DFT results

According to mBJ, Pb2V2O5(SeO3)2 [P-1] (on the r2SCAN structure) has a theoretical least direct gap of 2.83 eV.

In the lab, ZnCs2Ge3S8 (P21/c) shows a volume of 27.55 Å³/atom (293 K, diffraction). At the SCAN level, ZnCs2Ge3S8 [P2_1/c] (remark: it relaxed far from the starting structure) shows a volume of 28.4 Å³/atom.